Simulation summary

rhenium tetraboride (P6₃/mmc) was studied in optB86b-vdW, where its average volume per atom equals 8.1 Å³/atom.

OsGe2 (C2/m) was studied in optB86b-vdW, where its average volume per atom equals 15.8 Å³/atom.

CdI2-type manganese diiodide was studied in GGA-PBE, where its average volume per atom equals 38.6 Å³/atom.

dithallium oxide (R3̄m) was studied in LDA, where its average volume per atom equals 21.1 Å³/atom. As measured, it has a volume of 22.51 Å³/atom (diffraction).

Within HSE06, Zr2Ag (I4/mmm) is found to have an average volume per atom of 21.4 Å³/atom. As measured, it has a volume of 21.08 Å³/atom (diffraction).

zinc indium telluride (I4̄) was studied in AM05, where its average volume per atom equals 33.6 Å³/atom.

Within PBE+D3, GdPt (Pnma) is found to have an average volume per atom of 22.0 Å³/atom. As measured, GdPt (Pnma) has a volume of 22.25 Å³/atom (diffraction).

Within GGA-PBEsol, Ba₆BiB₃S₁₂ (P2₁/c) is found to have an average volume per atom of 24.6 Å³/atom. As measured, it has a volume of 25.68 Å³/atom (293 K, diffraction).

Within r²SCAN+D4, iridium trisilicide (P6₃mc) is found to have an average volume per atom of 15.3 Å³/atom. In experiments on IrSi3 (P63mc), the volume is 13.57 Å³/atom (diffraction).

Within r²SCAN+rVV10, rock-salt europium monosulfide is found to have an average volume per atom of 24.8 Å³/atom. Measurements on it find a volume of 26.58 Å³/atom (diffraction).

Sn2P2S6 (Pc) was studied in r²SCAN, where its average volume per atom equals 24.6 Å³/atom. Experiment gives it a volume of 22.86 Å³/atom (diffraction).

Within vdW-DF-cx, NaV₂O₄ (C2/c) is found to have an average volume per atom of 11.2 Å³/atom. In experiments on it, the volume is 11.58 Å³/atom (293 K, diffraction).

lanthanum tetraboride (P4/mbm) was studied in r²SCAN0, where its average volume per atom equals 11.1 Å³/atom. In experiments on it, the volume is 11.21 Å³/atom (diffraction).

Within r²SCAN0, ZrSnS₃ (Pnma) is found to have an average volume per atom of 25.1 Å³/atom. In the lab, it shows a volume of 23.63 Å³/atom (295 K, diffraction).

Within HSE06+D3, double perovskite cesium sodium iron chloride is found to have an average volume per atom of 26.9 Å³/atom. Experimentally, Cs2NaFeCl6 (Fm-3m) has a volume of 27.64 Å³/atom (300 K, diffraction).

Within MS2, hexagonal lutetium manganite (P6₃cm) is found to have an average volume per atom of 11.8 Å³/atom. Measurements on it find a volume of 11.96 Å³/atom (293 K, diffraction).

Sm2O3 (C2/m) was studied in PBE+D3, where its average volume per atom equals 14.9 Å³/atom. Measurements on Sm2O3 (C2/m) find a volume of 14.97 Å³/atom (diffraction).

manganese(II) metasilicate clinopyroxene was studied in RPBE, where its average volume per atom equals 15.5 Å³/atom. Measurements on MnSiO3 (P21/c) find a volume of 11.39 Å³/atom (diffraction).

UO (Fm-3m) was studied in vdW-DF3-opt2, where its average volume per atom equals 14.1 Å³/atom. Experiment gives it a volume of 14.89 Å³/atom (diffraction).

Within GGA-PBE, Rb₄Ge(P₂S₆)₂ (C2/c) is found to have an average volume per atom of 30.7 Å³/atom. Measurements on it find a volume of 27.35 Å³/atom (293 K, diffraction).

Fe2P-type Pt2Ge (P-62m) was studied in r²SCAN0, where its average volume per atom equals 15.1 Å³/atom.

delta-CsPbI3 (Pnma) was studied in r²SCAN+rVV10, where its average volume per atom equals 44.4 Å³/atom. In experiments on it, the volume is 47.46 Å³/atom (295 K, diffraction).

LaIr3 (R-3m) was studied in GGA-PBE, where its average volume per atom equals 18.8 Å³/atom.

trippkeite (copper(II) metaarsenite) was studied in r²SCAN+rVV10, where its average volume per atom equals 14.4 Å³/atom. When CuAs2O4 (P42/mbc) is measured, the volume is 14.69 Å³/atom (diffraction).

Ba2BiInS5 (Cmc21) was studied in vdW-DF3-opt2, where its average volume per atom equals 27.0 Å³/atom. Experiment gives it a volume of 27.36 Å³/atom (293 K, diffraction).

Within revTPSS, HgIn2S4 (Fd-3m) is found to have an average volume per atom of 23.5 Å³/atom. Experimentally, it has a volume of 22.57 Å³/atom (diffraction).

Cs₂PdSe₈ (I4₁/acd) was studied in r²SCANh, where its average volume per atom equals 34.5 Å³/atom.

Within BLYP, beta-manganese monoboride is found to have an average volume per atom of 8.7 Å³/atom. Measurements on it find a volume of 8.59 Å³/atom (300 K, diffraction).

Bi₂I₄O₁₃ (P2₁2₁2₁) was studied in HSE06, where its average volume per atom equals 16.2 Å³/atom. In the lab, it shows a volume of 15.62 Å³/atom (163 K, diffraction).

scheelite-type LuLF was studied in revPBE, where its average volume per atom equals 12.4 Å³/atom.

alpha-P4S3 (Pnma) was studied in r²SCAN0, where its average volume per atom equals 27.1 Å³/atom. Experiment gives it a volume of 24.29 Å³/atom (diffraction).

Within vdW-DF2, VOCl (Pmmn) is found to have an average volume per atom of 17.5 Å³/atom. Measurements on it find a volume of 16.44 Å³/atom (diffraction).